Calculated properties

crystal & symmetry & system & observed & functional & remark & result \\
\hline
TiPtNiAl$_3$(010) surface & Amm2, #38 & 7.8 Å slab & - & DFT-PBE & - & D(E) averaged from about 0.2 eV below to about 0.2 eV above E$_F$ 0.611 states/eV per atom \\
GeP & C2/m & - & - & DFT (LDA) & doubtful & effective mass of electrons 0.25 mₑ \\
α-Bi(0001) surface & - & 3.9 Å slab & - & PBEsol+SOC & - & valence band maximum below the vacuum level 4.1 eV \\
MgZn$_2$O$_3$ & P3m1, #156 & N$_{\mathrm{O}}$ center (site 3 of 6), 5.56% N-doped & MgZn2O3 (alloy, P63mc): band gap 3.99 eV (film, optical transmission) & DFT-PBEsol & doubtful: the moment doesn't fit the electron count, so bands are partly filled on this k-mesh & calculated largest energy gap near the Fermi level 0.833 eV; calculated occupied-unoccupied gap 0.000 eV \\
Zn$_2$NCl & Pna2$_1$, #33 & - & band gap 3.21 eV & DFT-HSE06 & - & calculated VBM–CBM gap 3.5 eV \\
WMoGeSi$_3$(110) surface & P4mm, #99 & 9.2 Å slab & - & DFT-PBE & - & mean distance to the closest neighbouring atom 2.542 Å; vertical distance between the film's topmost and bottommost nuclei 7.305 Å; minimum nearest-neighbour distance 2.472 Å \\
In2Ga2S3Se & P3m1 & Cl substituting for S (site 3 of 3), 1 in 12 & - & PBE+D3(BJ) & doubtful & total spin moment per cell 0.356 μ_B; maximum spin magnetic moment on a single atom 0.011 μ_B \\
LiGaSe2 & R3m & (11-20) surface, 12.2 Å film & - & DFT-PBEsol & - & valence band maximum below the vacuum level 5.6 eV \\
As$_2$Te$_3$ & C2/m, #12 & two-dimensional (2D) nanosheet, 3-layer & - & PBE+D3(BJ) & - & mean distance to the closest neighbouring atom 2.743 Å; height difference Δz between the highest and lowest atoms 20.25 Å; average interlayer distance d 7.024 Å \\
HfZrSe$_4$ & R-3m, #166 & neutral Vac$_{\mathrm{Se}}$ center (next to 3 Hf, 3 Se and 1 Zr), 24-atom supercell, elemental reference states & - & DFT-PBEsol & - & formation enthalpy 0.0 eV \\
rock-salt InN & Fm-3m & - & - & PET-OMat-S (machine-learned potential) & - & max. Γ phonon freq. (computed cell) 453.8 cm^-1 \\
Sc2AlN3 & - & (10-10) film, about 8 Å thick ({211} on the underlying cubic axes) & - & DFT-HSE06 & - & E$_{vac}$ − E$_{CBM}$ 2.8 eV \\